{"formula": "trigonal SnCdHgSe3", "sg": "P3m1", "xc": "DFT-LDA", "average volume per atom [Å^3/atom]": 30.0}
{"formula": "KLaHfTiO6", "sg": "F-43m", "xc": "HSEsol", "calculated bandgap [eV]": 3.83}
{"formula": "trigonal Ga2InB3N6", "sg": "P3m1", "xc": "GW (G0W0@PBEsol)", "calculated bandgap [eV]": 1.40}
{"formula": "monoclinic TaNbO5", "sg": "Pm", "case": "-1.5% biaxial strain parallel to (001)", "xc": "DFT (PBEsol)", "average volume per atom [Å^3/atom]": 13.5}
{"formula": "W4AlNi", "sg": "R-3m", "xc": "DFT (PBEsol)", "ΔHf [eV atom⁻¹]": 0.82}
{"formula": "monoclinic ordered Ge0.5Sn2.5N4", "sg": "Pm", "xc": "DFT (PBE)", "compression modulus [GPa]": 83}
{"formula": "zinc-blende aluminum phosphide", "case": "-3% biaxial strain in (110), no Poisson relaxation", "xc": "HSE06@PBE", "calculated minimum vertical band gap [eV]": 4.336, "observed": "unstrained AlP (F-43m): smallest direct gap 3.56 eV (300 K)"}
{"formula": "TlCl", "sg": "Fm-3m", "xc": "PET-OMAD-S (machine-learned potential)", "G_Hill [GPa]": 6.09, "Hill-averaged Young's modulus [GPa]": 16.77, "elastic stiffness c11 [GPa]": 49.92, "elastic stiffness c12 [GPa]": 9.01, "elastic stiffness c44 [GPa]": 1.84, "isotropic Poisson ratio (VRH)": 0.377, "observed": "TlCl (CsCl type, Pm-3m): Poisson's ratio 0.33 (300 K, Hill average from single-crystal constants, ultrasonic pulse); TlCl (Pm-3m): shear modulus 9.3 GPa, Young's modulus 25 GPa"}
{"formula": "cubic perovskite TlNiF3", "sg": "Pm-3m", "xc": "r2SCAN meta-GGA", "highest Γ-point phonon frequency of the simulation cell [cm⁻¹]": 472.9, "maximum spin magnetic moment on a single atom [μ_B]": 1.721}
{"formula": "rhombohedral Li2ScTaRh4", "sg": "R-3m", "xc": "PET-OMat-S (machine-learned potential)", "average volume per atom [Å^3/atom]": 14.6}
{"formula": "cubic Ba2TaTiO6", "sg": "Fm-3m", "xc": "TPSS", "remark": "doubtful: it includes the strain energy of another functional's geometry", "ΔHf [eV atom⁻¹]": -3.13}
{"formula": "In3Ga2AlSb6", "sg": "P3m1", "case": "P3m1 order with 12% unlike pairs", "xc": "DFT (PBEsol)", "ΔHf [eV atom⁻¹]": -0.07}
{"formula": "WPI", "sg": "P-6m2", "xc": "DFT-LDA", "lowest Γ-point phonon frequency excluding acoustic modes (imaginary reported as negative) [cm⁻¹]": 38.55}
{"formula": "HfTiO4", "sg": "C2", "xc": "DFT (PBEsol)", "shortest Ti nearest-neighbour distance [Å]": 1.886, "longest center-to-vertex distance in the Ti coordination polyhedron [Å]": 2.068}
{"formula": "hexagonal ordered In0.5Ga0.5Te", "sg": "P-6m2", "xc": "PBE0@PBE", "calculated minimum vertical band gap [eV]": 1.384}
{"formula": "orthorhombic ordered Zr0.5Ti0.5Si", "sg": "Pmc2_1", "case": "+1% uniaxial strain parallel to [001]", "xc": "DFT (PBE)", "mean density of states in a window of roughly ±0.2 eV centred on EF [states/eV per atom]": 0.298}
{"formula": "Pb3C2Ge", "sg": "P3m1", "xc": "MACE-MPA-0 (machine-learned potential)", "lowest Γ-point phonon frequency excluding acoustic modes (imaginary reported as negative) [cm⁻¹]": 32.74}
{"formula": "monoclinic SbOBr3", "sg": "C2/m", "xc": "HSE06 hybrid DFT", "calculated bandgap [eV]": 0.76}
{"formula": "β-PdZn", "sg": "P4/mmm", "xc": "r2SCAN meta-GGA", "mean density of states in a window of roughly ±0.2 eV centred on EF [states/eV per atom]": 0.210, "avg. Fermi velocity vF [10⁵ m/s]": 11.14}
{"formula": "orthorhombic ordered Sn0.5Ge0.5O", "sg": "Cmc2_1", "case": "pressurized to 1.5 GPa", "xc": "optB88-vdW", "average electron effective mass [mₑ]": 0.35}
{"formula": "MoW3S8", "sg": "R3m", "case": "-2.25% biaxial strain in the (0001) plane", "xc": "PBE+D3(BJ)", "remark": "without LO-TO splitting", "highest optical phonon frequency at Γ [cm⁻¹]": 454}
{"formula": "berlinite (aluminum phosphate)", "sg": "P3_121", "case": "-0.8% biaxial strain parallel to (0001)", "xc": "PBE0@PBE", "calculated minimum vertical band gap [eV]": 8.514}
{"formula": "CdZnO2", "sg": "Cm", "case": "+1.12% shear strain between [010] and [100]", "xc": "r2SCAN meta-GGA", "calculated bandgap [eV]": 0.44}
{"formula": "ThCu2Sn2", "sg": "P4/nmm", "case": "-1% biaxial strain in the (001) plane", "xc": "DFT (PBEsol)", "mean density of states in a window of roughly ±0.2 eV centred on EF [states/eV per atom]": 0.270, "elastic strain energy [meV atom⁻¹]": 1.495, "mean in-plane stress σ∥ (positive = tensile) [GPa]": -1.359}
{"formula": "BAlAsSb", "sg": "R3m", "xc": "PBE+D3(BJ)", "average volume per atom [Å^3/atom]": 20.5}
{"formula": "KCuF2", "sg": "P4/mmm", "xc": "r²SCAN+D3(BJ)", "remark": "doubtful: it includes the strain energy of another functional's geometry", "ΔHf [eV atom⁻¹]": -1.79}
{"formula": "cubic ordered GaP0.5As0.5", "sg": "F-43m", "xc": "PBE0@PBE", "calculated bandgap [eV]": 2.55, "observed": "GaP0.5As0.5 (alloy, F-43m): band gap 2.0 eV (300 K)"}
{"formula": "trigonal LaScSe3", "sg": "P3m1", "xc": "SevenNet-l3i5 (machine-learned potential)", "remark": "doubtful: it relaxed to a cell whose proportions differ from the given one's by over 8%", "elastic stiffness c11 [GPa]": 46.63, "elastic stiffness c12 [GPa]": 57.84, "elastic stiffness c13 [GPa]": 33.09, "elastic stiffness c33 [GPa]": 36.35, "elastic stiffness c44 [GPa]": 12.61}
{"formula": "rhombohedral AlBNAs", "sg": "R3m", "xc": "DFT (PBE)", "calculated bandgap [eV]": 0.38}
{"formula": "trigonal ordered In0.25Ga0.75Se", "sg": "P3m1", "xc": "revPBE+D3(BJ)", "average volume per atom [Å^3/atom]": 25.8}
{"formula": "monoclinic Bi4NO4I", "sg": "C2/m", "xc": "DFT (PBEsol)", "volumetric mass density [g/cc]": 9.357, "average nearest-neighbor distance [Å]": 2.331, "unit-cell edge length a [Å]": 12.07, "lattice parameter b [Å]": 3.634, "c-axis length [Å]": 8.601, "cell angle beta (conventional cell) [deg]": 101.7}
{"formula": "tetragonal BaCaPd4Bi4", "sg": "I4/mmm", "xc": "r2SCAN meta-GGA", "volumetric mass density [g/cc]": 8.983, "average nearest-neighbor distance [Å]": 2.946, "unit-cell edge length a [Å]": 6.424, "c-axis length [Å]": 12.89, "avg. NN distance at the Bi site (6 neighbors) [Å]": 2.930}